SevenNet-0 (machine-learned potential) gives Pd6In3HfGa2 (Cmmm) a highest Gamma-point phonon wavenumber of the calculated cell of 181.8 cm⁻¹ and a formation energy referenced to the P4/mmm phases of Pd2InHf and Pd2InGa of -7.625 meV/atom. BLYP predicts that Ge2N2O (Cmc21) (+1% uniaxial strain along [010]) has an E_strained − E_unstrained of 0.578 meV/atom and a σ_uniaxial (tensile > 0) of 1.233 GPa. HSE06 hybrid DFT gives WO3 (Pbcn) (at 9 GPa) a cell volume per atom of 12 Å3/atom. When WO3 (P21/c) at ambient pressure is measured, the volume is 13.24 Å³/atom (diffraction). r2SCAN meta-GGA predicts that ScSeF (C2/m) (ε_biax = +2.25% in the (001) plane) has a calculated electronic band gap of 2.1 eV. DD-RSH-CAM predicts that InGa2P3 (I-4m2) (ε_biax = +2.4% in the (001) plane) has a calculated electronic band gap of 1.7 eV. PBEsol+SOC predicts that Y4FeRuNi2 (I4/mmm) has a N(E) within ~0.4 eV of EF of 0.738 states/eV per atom. DFT-LDA predicts that Rb2RuO2Cl4 (I4/mmm) (remark: without LO-TO splitting) has a highest phonon wavenumber at q = 0 (without LO–TO splitting) of 917 cm⁻¹. DFT (PBEsol) predicts that Sc3HfCu2 (P4/mmm) has a ρλ figure of merit for basal-plane transport of 10.69 10⁻¹⁶ Ω m², a ρλ figure of merit for c-axis transport of 20.11 10⁻¹⁶ Ω m², a Poisson's ratio (Voigt–Reuss–Hill average) of 0.284, a polycrystalline longitudinal sound velocity of 4.783 km s⁻¹, a polycrystalline transverse sound velocity of 2.626 km s⁻¹ and a Debye temperature from elastic wave velocities of 330.2 K. r²SCAN+D3(BJ) gives LiS8 (P-1) (under an applied pressure of 4.5 GPa) a cell volume per atom of 18 Å3/atom. PET-MAD-S 1.6 (machine-learned potential) predicts that platinum dinitride (Pa-3) (ε_biax = +2.4% in the (001) plane) has a cell volume per atom of 10 Å3/atom. WC gives YGa4ScN6 (P3m1) a calculated Eg^dir of 1.881 eV. r²SCAN+D4 gives Si2SeS3 (P-3m1) a cell volume per atom of 19 Å3/atom. r²SCAN+SOC predicts that Li2SrTiO4 (I-42m) has a hole effective mass (harmonic mean over directions) of 2.769 m₀. BEEF-vdW gives Hf2PbSiO8 (Cmm2) a Debye temperature from elastic wave velocities of 491.2 K. OFR2 gives ordered Mg0.25Hg0.75S (P3m1) a calculated electronic band gap of 0.2 eV. TASK gives CsAlH2 (Cmcm) a hole effective mass (harmonic mean over directions) of 0.336 m₀. PET-MAD-S 1.6 (machine-learned potential) gives CuAgZnSiSTe3 (P1) a VRH shear modulus G of 21.82 GPa, a Young's modulus E in the Hill approximation of 57.87 GPa, a highest Gamma-point phonon wavenumber of the calculated cell of 417.3 cm⁻¹, a formation energy referenced to the Cm phases of Cu2ZnSiSTe3 and Ag2ZnSiSTe3 of 5.563 meV/atom, a Poisson's ratio (Voigt–Reuss–Hill average) of 0.326 and a polycrystalline longitudinal sound velocity of 3.930 km s⁻¹. BLYP gives Y2Cu2Te3S (Cm) a cell volume per atom of 28 Å3/atom. DFT (PBEsol) gives delafossite copper aluminum dioxide (R-3m) a cell volume per atom of 10 Å3/atom. In the lab, it shows a volume of 10.04 Å³/atom (diffraction). TPSS gives BaCaH2N2 (I41md) (remark: doubtful: the cell and its end members may not have kept one structure) a formation energy referenced to the I4mm phases of BaHN and CaHN of 58.87 meV/atom. DFT (PBEsol) predicts that Sr2Cu3Ge (R-3m) has a ρλ figure of merit for basal-plane transport of 16.48 10⁻¹⁶ Ω m², a ρλ figure of merit for c-axis transport of 10.18 10⁻¹⁶ Ω m², a Poisson's ratio (Voigt–Reuss–Hill average) of 0.304, a polycrystalline longitudinal sound velocity of 3.950 km s⁻¹, a polycrystalline transverse sound velocity of 2.095 km s⁻¹ and a Debye temperature from elastic wave velocities of 260.9 K. HSE12s predicts that cubic perovskite BaMoO3 (Pm-3m) (uniaxial strain ∥ [001]: -1%) has a calculated electronic band gap of 0.0 eV. HSE06 hybrid DFT predicts that iron dioxide (P42nm) (uniaxial strain ∥ [100]: +1.6%) has a largest local spin magnetic moment μ_spin of 1.881 μ_B. DFT-LDA gives TiRuCoGa (F-43m) a cell volume per atom of 13 Å3/atom.